First-principles data

- Zr7Cr [Cmmm]: DFT-r2SCAN density 6.603 g/cm³, mean distance to the nearest neighbour 2.913 Å, lattice constant a 7.416 Å, lattice constant b 14.02 Å, lattice constant c 3.340 Å, mean distance from the Zr site to its first shell of neighbours 3.274 Å
- AlGaNi2 [No. 194]: DFT-r2SCAN density 7.018 g/cm³, mean distance to the nearest neighbour 2.407 Å, lattice constant a 3.965 Å, lattice constant c 7.439 Å, shortest distance from Ni to another atom 2.377 Å
- SiSn [No. 115]: DFT-r2SCAN density 4.508 g/cm³, mean distance to the nearest neighbour 2.547 Å, lattice constant a 4.222 Å, lattice constant c 12.13 Å, mean distance from the Sn site to its 4 nearest neighbours 2.680 Å
- Ca4TeSF4 [No. 12]: DFT-r2SCAN density 3.339 g/cm³, mean distance to the nearest neighbour 2.413 Å, lattice constant a 14.86 Å, lattice constant b 4.027 Å, lattice constant c 7.450 Å, β of the conventional cell 117.9 °
- WAu2S4 [No. 121]: r2SCAN+rVV10 density 7.186 g/cm³, mean distance to the nearest neighbour 2.322 Å, lattice constant a 5.736 Å, lattice constant c 9.918 Å, mean distance from the Au site to its 4 nearest neighbours 2.479 Å
- TaRuCoPt [P2/m]: DFT-r2SCAN density 15.99 g/cm³, mean distance to the nearest neighbour 2.655 Å, mean distance from Ta to its 12 nearest neighbours 2.702 Å
- TaRbO3 [No. 65]: DFT-HSE06 density 7.511 g/cm³, mean distance to the nearest neighbour 2.150 Å, lattice constant a 5.976 Å, lattice constant b 11.74 Å, lattice constant c 3.962 Å, mean distance from the Rb site to its 12 nearest neighbours 2.941 Å
- GeC [No. 40]: DFT-r2SCAN density 4.357 g/cm³, mean distance to the nearest neighbour 1.751 Å, lattice constant a 2.788 Å, lattice constant b 10.22 Å, lattice constant c 9.059 Å, mean distance from Ge to its nearest neighbour 2.117 Å
- Ba2Sb2O5 [P21/c]: DFT-r2SCAN density 6.122 g/cm³, mean distance to the nearest neighbour 2.120 Å, lattice constant a 7.212 Å, lattice constant b 7.577 Å, lattice constant c 5.965 Å, β of the conventional cell 95.47 °
- CuRu2 [No. 187]: DFT-r2SCAN density 11.18 g/cm³, mean distance to the nearest neighbour 2.614 Å, lattice constant a 2.671 Å, lattice constant c 12.78 Å, mean distance from the Cu site to its 12 nearest neighbours 2.659 Å
- La2OTeS [Ima2]: DFT-r2SCAN density 5.858 g/cm³, mean distance to the nearest neighbour 2.659 Å, lattice constant a 6.184 Å, lattice constant b 12.23 Å, lattice constant c 6.798 Å, mean distance from S to its 7 nearest neighbours 3.180 Å
- Hg2LiBSe4 [No. 82]: DFT-r2SCAN density 6.609 g/cm³, mean distance to the nearest neighbour 2.282 Å, lattice constant a 5.730 Å, lattice constant c 11.25 Å, mean distance from the Li site to its 4 nearest neighbours 2.493 Å
- Ni8N [No. 225]: DFT-r2SCAN density 8.795 g/cm³, mean distance to the nearest neighbour 1.994 Å, lattice constant a 7.148 Å, mean distance from the Ni site to its first shell of neighbours 2.390 Å; vs experiment: Ni8N (Fm-3m): a = 7.25 Å (film, electron diffraction)
- AgLaF4 [P4/mmm]: DFT-r2SCAN density 5.631 g/cm³, mean distance to the nearest neighbour 2.450 Å, lattice constant a 4.064 Å, lattice constant c 5.765 Å, mean distance from the La site to its 8 nearest neighbours 2.428 Å
- InCd2AgSe4 [No. 8]: DFT-r2SCAN density 5.563 g/cm³, mean distance to the nearest neighbour 2.606 Å, lattice constant a 15.83 Å, lattice constant b 4.313 Å, lattice constant c 7.491 Å, β of the conventional cell 117.0 °
- ZrN [R3m]: DFT-r2SCAN density 7.112 g/cm³, mean distance to the nearest neighbour 2.268 Å, lattice constant a 3.199 Å, lattice constant c 16.64 Å, mean distance from the Zr site to its 6 nearest neighbours 2.311 Å; vs experiment: ZrN (fcc, Fm-3m): density = 7.32 g/cm³
- Al3PAs2 [Imm2]: DFT-r2SCAN density 3.283 g/cm³, mean distance to the nearest neighbour 2.403 Å, lattice constant a 3.969 Å, lattice constant b 11.90 Å, lattice constant c 5.607 Å, mean distance from the Al site to its 4 nearest neighbours 2.430 Å
- SnHf3O8 [No. 71]: DFT-r2SCAN density 8.681 g/cm³, mean distance to the nearest neighbour 2.075 Å, lattice constant a 6.434 Å, lattice constant b 6.803 Å, lattice constant c 6.837 Å, mean distance from the Sn site to its 6 nearest neighbours 2.074 Å
- Ga3Mg5Sr2 [No. 38]: DFT-r2SCAN density 3.304 g/cm³, mean distance to the nearest neighbour 2.837 Å, lattice constant a 6.574 Å, lattice constant b 6.542 Å, lattice constant c 11.83 Å, mean distance from Ga to its 4 nearest neighbours 2.745 Å
- V4N [No. 65]: DFT-r2SCAN density 6.181 g/cm³, mean distance to the nearest neighbour 1.949 Å, lattice constant a 6.023 Å, lattice constant b 6.661 Å, lattice constant c 2.916 Å, mean distance from the V site to its first shell of neighbours 1.995 Å
- Rb2InBiIBr5 [P1]: DFT-PBEsol density 4.246 g/cm³, mean distance to the nearest neighbour 3.015 Å, lattice constant a 8.053 Å, lattice constant b 8.229 Å, lattice constant c 8.239 Å, mean distance from the Rb site to its 6 nearest neighbours 3.552 Å
- AgCa4As [No. 10]: rVV10 density 2.784 g/cm³, mean distance to the nearest neighbour 2.945 Å, lattice constant a 7.072 Å, lattice constant b 4.280 Å, lattice constant c 7.160 Å, β of the conventional cell 109.2 °
- Ag2CdGeTe2Se2 [C2]: DFT-r2SCAN density 5.792 g/cm³, mean distance to the nearest neighbour 2.549 Å, lattice constant a 13.77 Å, lattice constant b 6.134 Å, lattice constant c 6.107 Å, β of the conventional cell 115.2 °
- Ga3AlCO4 [No. 9]: DFT-r2SCAN density 4.322 g/cm³, mean distance to the nearest neighbour 1.839 Å, lattice constant a 5.885 Å, lattice constant b 8.770 Å, lattice constant c 9.295 Å, β of the conventional cell 90.60 °